compound & symmetry & system & functional & remark & result & lab value \\
\hline
Mg2Ge & P-62m & (10-10) surface, 6.2 Å film & DFT-PBEsol & - & γ_surf 0.96 J/m² & - \\
Ba1 Ga2 Pt2 & - & (100) surface slab, thickness ≈ 9 Å, In substituted for the outermost Ga & DFT-PBEsol & - & average nearest-neighbor distance ⟨dNN⟩ 2.644 Å; vertical height h between the lowest and highest atoms 7.584 Å; distance from a substituted site to the nearest host atom in the film 2.667 Å & - \\
post-perovskite CaIrO3 & - & (110) face, thickness t = 6.0 Å & GAM & doubtful: it includes the strain energy of another functional's geometry & γ_surf 1.08 J/m² & - \\
Ga2 Mn2 Sn1 & P-3m1 & (10-10) face, thickness t = 7.5 Å & DFT (r2SCAN) & - & work function Φ 4.11 eV & - \\
Ga1 Ge1 La1 Rh2 & I4mm & neutral gallium-on-germanium antisite (Ga_Ge), supercell size: 25 atoms, reference: pure elements & hybrid DFT (HSE06) & doubtful: it includes the strain energy of another functional's geometry & E_f 0.31 eV & - \\
Na2 O6 Te1 Zr1 & R-3 & (11-20) face, thickness t = 8.3 Å & OFR2 & doubtful: it includes the strain energy of another functional's geometry & γ_surf 1.40 J/m² & - \\
Ag1 Cu5 Zn4 & P4/mmm & - & SevenNet-0 (machine-learned potential) & - & heat of formation -0.05 eV atom⁻¹ & - \\
In2 O3 & R-3 & (11-20) face, thickness t = 8.3 Å & hybrid DFT (HSE06) & - & γ_surf 1.19 J/m² & - \\
Ca2 Ir1 O4 & Cmmm & neutral calcium vacancy (V_Ca), supercell size: 28 atoms, reference: pure elements & DFT (LDA) & doubtful: it includes the strain energy of another functional's geometry & E_f 6.50 eV & - \\
Ag1 Al3 Ti2 & C2/m & substitutional copper impurity at the silver site (Cu_Ag), site fraction 1/6 & DFT (r2SCAN) & - & unit-cell parameter a 3.941 Å; b-axis length 12.37 Å; lattice parameter c 3.909 Å; average distance from the dopant site to its 12 nearest neighbors 2.788 Å; ΔV_atom/V_atom -1.025 % & - \\
Al1 Co3 Sc2 & P63/mmc & - & hybrid DFT (HSE06) & - & computed electronic band gap 0.00 eV & - \\
Hf1 Pt1 Se6 Zr1 & Cm & freestanding sheet, 2 layers thick & rVV10 & - & cleavage energy Ecl 0.44 J/m² & - \\
A15 Nb3Ge & Pm-3n & - & WC & doubtful: the average over energy may be far from the value at the Fermi level itself, and can even change the other way & near-Fermi-level density of states (DOS, window half-width ≈ 0.4 eV) 1.138 states/eV per atom & - \\
Au1 Bi1 Sn2 & R3m & (11-20) face, thickness t = 8.5 Å & WC & - & work function Φ 4.02 eV & - \\
Cd5 Se1 Te4 & Imm2 & - & PBEsol+D3 & - & me* 0.05 m0 & - \\
Pt2 S1 Se5 Ti1 & P3m1 & substitutional iodine impurity at the sulfur site (I_S), site fraction 1/4 & rev-vdW-DF2 & doubtful: it includes the strain energy of another functional's geometry & energy of substitution 0.84 eV & - \\
Nb3WC4 & R-3m & Ta substituting for W, 1 in 4 & DFT-PBEsol & - & near-Fermi-level density of states (DOS, window half-width ≈ 0.4 eV) 0.364 states/eV per atom & - \\
CaPt3B & P-31m & neutral Ca vacancy (14-fold site), 30-atom cell & HISS & - & near-Fermi-level density of states (DOS, window half-width ≈ 0.4 eV) 0.195 states/eV per atom & - \\
Hg1 Mg2 S5 Zn2 & Cm & neutral sulfur vacancy (V_S) (next to 3 Mg and 1 Zn), supercell size: 30 atoms & hybrid DFT (HSE06) & - & computed max. energy gap near EF 2.170 eV; computed HOMO-LUMO energy gap ΔEHL 2.170 eV & - \\
Co6 Hf2 Si6 Zr1 & Fmmm & substitutional gallium impurity at the silicon site (Ga_Si) (site 2 of 2), site fraction 1/18 & DFT (r2SCAN) & - & unit-cell parameter a 5.253 Å; b-axis length 9.574 Å; lattice parameter c 15.76 Å; average distance from the dopant site to its 5 nearest neighbors 2.312 Å; ΔV_atom/V_atom 0.528 % & - \\
C3 Ga1 Nb2 Ti2 & P63/mmc & substitutional zirconium impurity at the titanium site (Zr_Ti), 8.33% Zr doping & r²SCAN+SOC & - & near-Fermi-level density of states (DOS, window half-width ≈ 0.4 eV) 0.427 states/eV per atom & - \\
Ge6SnTe8 & R-3 & sheet, 1 layer & hybrid DFT (HSE06) & - & E_vac − E_VBM 5.33 eV & - \\
Hf2ZrNbS8 & Pm & sheet, 1 layer & HSE06+D3(BJ) & - & computed electronic band gap 0.00 eV & - \\
Pd3 Pt1 W2 & Pmm2 & (110) face, thickness t = 9.0 Å & MS0 & - & near-Fermi-level density of states (DOS, window half-width ≈ 0.2 eV) 0.588 states/eV per atom & - \\
Fe3 Pd1 Ti4 & P4/mmm & substitutional aluminum impurity at the iron site (Al_Fe) (site 1 of 3), site fraction 1/12 & DFT-PBEsol & - & near-Fermi-level density of states (DOS, window half-width ≈ 0.4 eV) 0.901 states/eV per atom; near-EF spin polarization 16.90 %; total spin moment per cell 2.268 μB; largest single-site spin moment (m_max) 0.592 μB & - \\
alpha-cristobalite GeO2 & P41212 & W substituting for Ge, 1 in 8 & HSE12 & - & computed max. energy gap near EF 3.667 eV; computed HOMO-LUMO energy gap ΔEHL 1.818 eV; total spin moment per cell 2 μB; largest single-site spin moment (m_max) 1.512 μB & undoped GeO2 (rutile, P42/mnm): band gap = 4.68 eV (10 K, optical absorption) \\
Au4In2SnSb & Pmm2 & - & PET-OMat-S (machine-learned potential) & - & atomic volume 22.5 Å³/atom & - \\
Mg5 O8 Zn3 & R-3m & - & DFT (r2SCAN) & - & unit-cell parameter a 2.990 Å; lattice parameter c 58.62 Å & - \\
O2 Sn1 & P-3m1 & freestanding sheet, layer number N = 1 & rev-vdW-DF2 & - & cleavage energy Ecl 0.26 J/m² & - \\
Al2 As1 Ga2 P3 & P3m1 & (11-20) face, thickness t = 9.7 Å & DFT (LDA) & - & electron affinity χ 4.16 eV & - \\
Cr1 Mn1 O6 Y2 & P21/c & (010) face, thickness t = 8.5 Å & DFT-PBEsol & not the ground state & E_vac − E_VBM 4.11 eV & - \\
YPdGa2 & Cmcm & Sn substituting for Ga, 1 in 16 & PET-OMAD-S (machine-learned potential) & - & energy of substitution 0.14 eV & - \\